DFT results

formula  space group  case  functional  remark  result  lab value
Ta3WC2  P3m1  neutral C vacancy (next to 6 Ta), 24-atom cell  DFT-PBE  -  density of states within about 0.4 eV of the Fermi level 0.460 states/eV per atom  -
NiCoMo₂(110) surface  Pmmm, orthorhombic  6.5 Å thick layer  DFT-PBEsol  -  work function 5.0 eV  -
titanium monosilicide(100) surface  Cmmm, orthorhombic  5.4 Å thick layer  DFT-PBEsol  -  mean distance to the nearest neighbour 2.645 Å; distance between the film's outermost nuclei 3.712 Å; shortest distance between two atoms 2.639 Å  -
Al₂CoRu  P4/mmm, tetragonal  -  LDA (VWN)  -  calculated band gap 0.0 eV  -
auricupride (Cu₃Au)  -  (111) surface plane, 8.6 Å thick layer  DFT-PBE  doubtful  density of states within about 0.2 eV of the Fermi level 0.188 states/eV per atom  -
CsPbBr2Cl  P4/mmm  -  DFT-r2SCAN  -  volume 40 Å³/atom  -
VTeSe  P3m1, trigonal  2D sheet, number of layers: 2  DFT (LDA)  -  calculated band gap 0.0 eV  -
potassium metazirconate  Pnma, orthorhombic  neutral He interstitial, periodic cell with 24 atoms  DFT-r2SCAN  -  largest shift of a host atom 0.158 Å  -
cadmium(II) oxide  -  (110)-oriented film, t ≈ 14 Å, outermost Cd atoms replaced with Mg  HSE06@PBE  -  calculated smallest direct gap 1.478 eV  -
copper sulphate  Cmcm, orthorhombic  -  DFT-PBEsol  -  volume 11 Å³/atom  CuSO4 (Pnma): volume = 11.36 Å³/atom (diffraction)
ordered Cd₀.₂Zn₀.₈Te  I4̄m2, tetragonal  -  DFT-PBEsol  -  calculated band gap 0.8 eV  -
Ti8C5  R-3m  neutral C vacancy (site 1 of 3), 26-atom cell, C-rich  DFT-r2SCAN  doubtful: it includes the strain energy of another functional's geometry  formation energy 3.1 eV  -